DFT results

According to PBEsol+D3, Al$_2$CaSi$_2$ in P-3m1, trigonal has an atomic volume of 20 Å^3/atom. When Al2CaSi2 (P-3m1) is measured, the volume is 21.11 Å³/atom (diffraction). According to DFT (r2SCAN), rock-salt CsCl in Fm-3m has an atomic volume of 43 Å^3/atom. As measured, CsCl (Fm-3m) has a volume of 43.24 Å³/atom (diffraction). At the rev-vdW-DF2 level, Pd2TeSe3 in P21 shows an atomic volume of 21 Å^3/atom. According to PBE+D3(BJ), ZrPCl in P3m1, trigonal has an atomic volume of 23 Å^3/atom. According to PET-OMat-S (machine-learned potential), BaZn2Ga2 in P4/nmm has an atomic volume of 23 Å^3/atom. According to DFT (PBEsol), TaN in P-62m, hexagonal has an atomic volume of 11 Å^3/atom. As measured, it has a volume of 11.34 Å³/atom (diffraction). According to DFT (PBEsol), GaIn$_3$P$_4$ in Cm, monoclinic has an atomic volume of 24 Å^3/atom. At the DFT (PBEsol) level, CsNiCl3 in P63/mmc shows an atomic volume of 26 Å^3/atom. In the lab, it shows a volume of 25.93 Å³/atom (100 K, diffraction). At the MACE-MPA-0 (machine-learned potential) level, W$_2$NbSi$_6$ in C2/m, monoclinic shows an atomic volume of 14 Å^3/atom. At the DFT (PBEsol) level, Ge$_2$SnSiO$_8$ in Immm, orthorhombic shows an atomic volume of 10 Å^3/atom. According to optB88-vdW, alpha-CsPbI3 in Pm-3m has an atomic volume of 52 Å^3/atom. In experiments on CsPbI3 (Pnma), the volume is 44.39 Å³/atom (293 K, diffraction). According to DFT (PBEsol), zincblende GaN in F-43m, cubic has an atomic volume of 11 Å^3/atom. In experiments on GaN (P63mc), the volume is 11.52 Å³/atom (diffraction).